{"formula": "cubic strontium nitrate", "sg": "Pa-3", "xc": "vdW-DF3-opt2", "formation enthalpy [eV atom⁻¹]": -1.26, "measured": "formation enthalpy -978.2 kJ/mol (298 K)"}
{"formula": "spinel iron chromium sulfide", "xc": "LAK", "a [Å]": 10.144, "measured": "a = 9.966 Å (daubreeite, spinel type, 298 K, X-ray diffraction)"}
{"formula": "V6O13", "sg": "C2/m", "xc": "r²SCAN0", "G_iso [GPa]": 79.5, "tensile modulus (isotropic) [GPa]": 209, "isotropic Poisson's ratio": 0.314, "C11 [GPa]": 326, "C12 [GPa]": 145, "C13 [GPa]": 95.8}
{"formula": "cubic BST50", "sg": "Fm-3m", "xc": "HSE06 hybrid DFT", "calculated VBM–CBM gap [eV]": 3.30, "measured": "Ba0.5Sr0.5TiO3 (alloy, Pm-3m): optical gap 3.2 eV (film, spin-coated at 8000 rpm on Si, annealed at 850 C, Tauc plot from reflectance)"}
{"formula": "ThOSe", "sg": "P4/nmm", "xc": "MS2", "calculated VBM–CBM gap [eV]": 0.94, "measured": "band gap 1.65 eV (single crystal, single-crystal optical absorption)"}
{"formula": "Ti2InC MAX phase", "xc": "vdW-DF2", "volume [Å3/atom]": 16.1}
{"formula": "tetragonal Ag1 Ti2", "sg": "I4/mmm", "xc": "PBE+D3", "volume [Å3/atom]": 16.5}
{"formula": "TiS3", "sg": "P21/m", "case": "on the r2SCAN+rVV10 structure", "xc": "PBEsol+DMFT at 600 K with a fixed double counting, paramagnetic", "calculated VBM–CBM gap [eV]": 0.40, "measured": "optical gap 1.0 eV (rounded literature value)"}
{"formula": "BaIn2O4", "sg": "P21/c", "xc": "r²SCAN0", "calculated lowest direct bandgap [eV]": 3.92, "measured": "band gap 2.8 eV (monoclinic, powder, diffuse reflectance)"}
{"formula": "orthorhombic Ba2 Bi1 Fe1 S5", "sg": "Pnma", "xc": "r2SCAN meta-GGA", "a [Å]": 12.205, "b [Å]": 8.913, "lattice parameter c [Å]": 8.989, "measured": "a = 12.096, b = 8.893, c = 8.824 Å (orthorhombic Pnma, powder, 300 K, synchrotron XRPD Rietveld, on the paper's own axes)"}
{"formula": "monoclinic Nb1 O6 Sr2 Yb1", "sg": "P2_1/c", "xc": "r²SCAN+rVV10", "Yb spin moment [μ_B]": 0.94}
{"formula": "scheelite-type calcium molybdate", "sg": "I4_1/a", "xc": "DFT-LDA", "formation enthalpy [eV atom⁻¹]": -2.85, "measured": "formation enthalpy -1546 kJ/mol (tetragonal, 298 K)"}
{"formula": "marcasite chromium diantimonide", "xc": "r²SCAN0", "formation enthalpy [eV atom⁻¹]": -0.16}
{"formula": "trigonal cesium antimony bromide", "sg": "P-3m1", "xc": "PBE0", "volume [Å3/atom]": 40.1, "measured": "volume 37.80 Å³/atom (diffraction)"}
{"formula": "1T-vanadium diselenide", "xc": "AM05", "remark": "it relaxed far from the starting structure", "V spin moment [μ_B]": 0.34}
{"formula": "1T-titanium diselenide", "xc": "r²SCANh", "calculated lowest direct bandgap [eV]": 0.59, "measured": "TiSe2 (P-3c1): band gap 0.11 eV (film, 2 layers, 10 K, ARPES)"}